PBEsol predicts that PdPt2Al6 (space group P-3m1) has an average volume per atom of 17.1 Å³/atom.
r2SCAN gives YBiAl2O6 (space group R3) an average volume per atom of 10.5 Å³/atom.
r²SCAN+rVV10 gives cubic ZrIrBi (space group F-43m) an average volume per atom of 22.1 Å³/atom.
r2SCAN predicts that monoclinic IrAl<sub>4</sub> (space group C2/m) has an average volume per atom of 15.9 Å³/atom.
HSE06 gives tetragonal Cu<sub>3</sub>Hg<sub>2</sub>Ga<sub>3</sub>Ge<sub>4</sub>Te<sub>16</sub> (space group P-4) an average volume per atom of 31.5 Å³/atom.
r2SCAN gives hexagonal La<sub>3</sub>AlCrS<sub>7</sub> (space group P6<sub>3</sub>) an average volume per atom of 22.9 Å³/atom.
r2SCAN predicts that WMoC2 (space group P-6m2) has an average volume per atom of 10.4 Å³/atom.
r²SCAN+rVV10 gives cubic Cs<sub>2</sub>TlAsTe<sub>3</sub> (space group P2<sub>1</sub>3) an average volume per atom of 42.2 Å³/atom.
r²SCAN+rVV10 predicts that orthorhombic LuBO<sub>3</sub> (space group Cmcm) has an average volume per atom of 10.4 Å³/atom. Measurements on LuBO3 (R-3c) find a volume of 11.31 Å³/atom (diffraction).
r2SCAN gives orthorhombic ordered ZnZr<sub>0.5</sub>Ti<sub>0.5</sub>N<sub>2</sub> (space group Pmc2<sub>1</sub>) an average volume per atom of 12.7 Å³/atom.
r2SCAN predicts that NiCu3Be4 (space group Im-3m) has an average volume per atom of 9.3 Å³/atom.
r2SCAN predicts that Hf3ZrB4 (space group Pm) has an average volume per atom of 13.1 Å³/atom.
r²SCAN+rVV10 predicts that orthorhombic PbPtSe (space group Pca2<sub>1</sub>) has an average volume per atom of 21.8 Å³/atom.
optB86b-vdW gives orthorhombic SO<sub>2</sub> (space group Aea2) an average volume per atom of 17.6 Å³/atom. When it is measured, the volume is 18.45 Å³/atom (143 K, diffraction).
r2SCAN gives triclinic PbBi<sub>6</sub>O<sub>12</sub> (space group P-1) an average volume per atom of 15.4 Å³/atom.
PBEsol predicts that tetragonal InBi (space group P4/mmm) has an average volume per atom of 28.6 Å³/atom. When InBi (P4/nmm) is measured, the volume is 29.88 Å³/atom (diffraction).
HSE06 predicts that kesterite Ag<sub>2</sub>ZnSnTe<sub>4</sub> has an average volume per atom of 32.4 Å³/atom.
r²SCAN+U gives rhombohedral NiMnF<sub>6</sub> (space group R-3) an average volume per atom of 11.5 Å³/atom.
r2SCAN gives L12 Ni3Pd (space group Pm-3m) an average volume per atom of 11.7 Å³/atom.
HSE06 gives NaBaH3 (space group Pnma) an average volume per atom of 16.6 Å³/atom.
r²SCANh gives RbSnBi (space group C2221) an average volume per atom of 39.6 Å³/atom.
PBEsol predicts that cubic Ti<sub>12</sub>Ir<sub>3</sub>Si (space group Fm-3) has an average volume per atom of 15.2 Å³/atom.
vdW-DF-cx predicts that orthorhombic YSn<sub>2</sub> (space group Cmcm) has an average volume per atom of 25.4 Å³/atom.
r2SCAN gives Na2Al4O7 (space group P-3) an average volume per atom of 10.3 Å³/atom.
r2SCAN predicts that MgNi3B2 (space group Cccm) has an average volume per atom of 9.9 Å³/atom.
r2SCAN gives orthorhombic ordered Ga<sub>0.5</sub>Al<sub>0.5</sub>P (space group Pmc2<sub>1</sub>) an average volume per atom of 20.4 Å³/atom.
r2SCAN gives marcasite RuP<sub>2</sub> an average volume per atom of 14.6 Å³/atom. In the lab, it shows a volume of 14.42 Å³/atom (diffraction).
r2SCAN gives MgNb2Ru4Sn (space group R-3m) an average volume per atom of 15.5 Å³/atom.
HSE06 predicts that Cs2I4O11 (space group P21) has an average volume per atom of 20.2 Å³/atom. When Cs2I4O11 (P21/c) is measured, the volume is 19.29 Å³/atom (293 K, diffraction).
r2SCAN gives cubic CoPtSi (space group F-43m) an average volume per atom of 13.8 Å³/atom.
r2SCAN gives tetragonal Ru<sub>2</sub>VSi (space group P4/mmm) an average volume per atom of 12.9 Å³/atom.
HSE06 gives tetragonal ordered Hf<sub>0.5</sub>Zr<sub>0.5</sub>OS (space group P4mm) an average volume per atom of 13.5 Å³/atom.